Simulation summary

monoclinic Cl4 Hg1 Ti2 (C2/m) | vdW-DF-cx | shear modulus (Hill average) 18.01 GPa | Young's modulus (Hill average) 45.07 GPa | Poisson's ratio (Hill average) 0.252
CaAuAs (P63mc), (11-20) surface, 11.0 Å film | DFT (r2SCAN) | electron affinity 3.30 eV
hexagonal Bi2 Ge3 O9 (P6<sub>3</sub>/m), Ru substituting for Ge (Ru<sub>Ge</sub>), 1 of 6 replaced | DD-r2SCANH | theoretical widest gap near the Fermi level 3.918 eV | theoretical gap between filled and empty levels 3.918 eV
ScNiSi (Imma) | PET-OMat-S (machine-learned potential) | volume 14.2 Å³ per atom [measured: ScNiSi (Pnma): volume 14.81 Å³/atom (diffraction)]
orthorhombic Cr1 W1 (Imma), (001) surface plane, film 4.3 angstroms in thickness | BLYP (remark: doubtful: it includes the strain energy of another functional's geometry) | surface energy 2.41 J/m²
tetragonal Mg3 Rh4 V1 (P4/mmm), (110) surface plane, film 4.3 angstroms in thickness | DFT (r2SCAN) | surface energy 1.71 J/m²
monoclinic Ag1 Rb1 S3 (C2/c), (001) surface plane, film 14.0 angstroms in thickness | HISS | electron affinity 2.39 eV
tetragonal As2 Ba1 Pt2 (I4/mmm), Ge substituting for As (Ge<sub>As</sub>), 1 of 10 replaced | DFT (r2SCAN) | substitution energy 0.19 eV
tetragonal Li1 O4 Rb1 W1 (I-4), (100) surface plane, film 14.4 angstroms in thickness | r2SCAN+D3(BJ) | surface energy 0.42 J/m²
Ca2RhAl (R3m) | PET-OMAD-S (machine-learned potential) | shear modulus (Hill average) 12.04 GPa | Young's modulus (Hill average) 32.05 GPa | elastic constant C11 68.24 GPa | elastic constant C12 44.37 GPa | elastic constant C13 13.68 GPa | elastic constant C33 35.61 GPa
NaCoNi2O6 (C2/m), (010) surface, 12.5 Å film | DFT (r2SCAN) | electron affinity 5.24 eV
orthorhombic Ba1 N3 Sr2 Ta1 (Amm2) | LAK (remark: doubtful: it includes the strain energy of another functional's geometry) | formation energy -1.03 eV per atom
tetragonal Ga1 Mg1 Pd5 (P4/mmm), neutral Pd-on-Mg antisite (Pd<sub>Mg</sub>), supercell size: 28 atoms, reference: pure elements | mBEEF (remark: doubtful: it includes the strain energy of another functional's geometry) | formation energy 1.92 eV
tetragonal Au1 Nb8 (I4/mmm), (110) surface plane, film 6.8 angstroms in thickness | DFT (LDA) (remark: doubtful: it includes the strain energy of another functional's geometry) | surface energy 2.99 J/m²
orthorhombic Br1 Cl1 O2 Sc2 (Pmm2), two-dimensional structure, layer number N = 1 | HSE06+D3 (remark: doubtful) | electron affinity 3.32 eV
tetragonal Al2 Ti1 V1 (I4/mmm), (100) surface plane, film 11.6 angstroms in thickness | MVS | density of states within about 0.2 eV of the Fermi level 0.627 states/eV per atom
tetragonal Au1 Ba1 Mg2 Zn1 (I4mm), (100) surface plane, film 4.5 angstroms in thickness | DFT (PBEsol) | density of states within about 0.2 eV of the Fermi level 0.752 states/eV per atom
triclinic Hf1 Ni1 Zn11 (P-1), neutral missing Zn atom (V<sub>Zn</sub>) (next to 1 Hf, 1 Ni and 12 Zn), 26-atom supercell | AM05 | density of states within about 0.4 eV of the Fermi level 0.362 states/eV per atom
monoclinic Pd1 Te4 V1 (Cm), two-dimensional structure, layer number N = 1 | MS0 (remark: doubtful: it includes the strain energy of another functional's geometry) | formation energy -0.34 eV per atom
tetragonal Bi1 Ru1 Sc2 (P4/mmm), (110) surface plane, film 9.2 angstroms in thickness | r2SCAN+SOC | surface energy 1.17 J/m²
trigonal Ge1 Pd1 Pt1 (P3m1), (11-20) surface plane, film 6.1 angstroms in thickness | hybrid DFT (HSE06) (remark: doubtful: it includes the strain energy of another functional's geometry) | surface energy 1.41 J/m²
monoclinic C3 N4 Nb6 Ta1 (Cm), neutral missing Nb atom (V<sub>Nb</sub>) (site 4 of 6), supercell size: 42 atoms, reference: pure elements | DFT (PBEsol) | formation energy 4.71 eV
cubic In2 N1 O1 Y6 (Fm-3m), neutral missing Y atom (V<sub>Y</sub>), 40-atom supercell | hybrid DFT (HSE06) | density of states within about 0.4 eV of the Fermi level 0.425 states/eV per atom
monoclinic Cu2 O4 Sn1 Zn1 (C2/m), Al substituting for Zn (Al<sub>Zn</sub>), 1 of 4 replaced | DFT (r2SCAN) | lattice constant a 11.71 Å | lattice constant b 3.161 Å | lattice constant c 5.388 Å | mean distance from the doped site to its 6 nearest neighbours 1.945 Å | change in volume per atom -0.872 %
trigonal Al4 Cu5 Ni1 (P3m1) | DFT (PBEsol) | lattice constant a 2.657 Å | lattice constant c 21.16 Å
Mn3Pd12Sb (P4/mmm), neutral Sb-on-Mn antisite (site 2 of 2), 32-atom cell | DFT (PBEsol) | density of states within about 0.4 eV of the Fermi level 0.711 states/eV per atom | spin polarisation near the Fermi level 11.99 % | net spin moment of the cell 22.05 μB | largest spin moment on one atom 4.010 μB
orthorhombic AgCNS (Pnnm) | DFT (PBEsol) | mean electron effective mass 0.64 electron masses
orthorhombic Mo1 Ta4 W3 (Pmmm), neutral missing W atom (V<sub>W</sub>) (site 2 of 2), 32-atom supercell | DFT (r2SCAN) (remark: doubtful: the average over energy may be far from the value at the Fermi level itself, and can even change the other way) | density of states within about 0.4 eV of the Fermi level 0.825 states/eV per atom
Mg4CdZnS6 (P2/m) | DFT (PBEsol) | theoretical widest gap near the Fermi level 1.400 eV | theoretical gap between filled and empty levels 1.400 eV
monoclinic Co3 Fe3 Ni9 Pd1 (Pm), Ag substituting for Co (Ag<sub>Co</sub>) (next to 1 Co, 2 Fe, 7 Ni and 2 Pd), 1 of 6 replaced | r2SCAN+rVV10 | density of states within about 0.4 eV of the Fermi level 0.769 states/eV per atom | spin polarisation near the Fermi level -65.57 % | net spin moment of the cell 40.28 μB | largest spin moment on one atom 3.143 μB
monoclinic Co2 Ni5 Pt5 (C2/m) | DFT (r2SCAN) | lattice constant a 11.30 Å | lattice constant b 3.654 Å | lattice constant c 8.348 Å
rhombohedral Pt3 Sr1 (R-3m), neutral missing Sr atom (V<sub>Sr</sub>) (16-fold site), 36-atom supercell | DFT (PBEsol) | density of states within about 0.4 eV of the Fermi level 0.583 states/eV per atom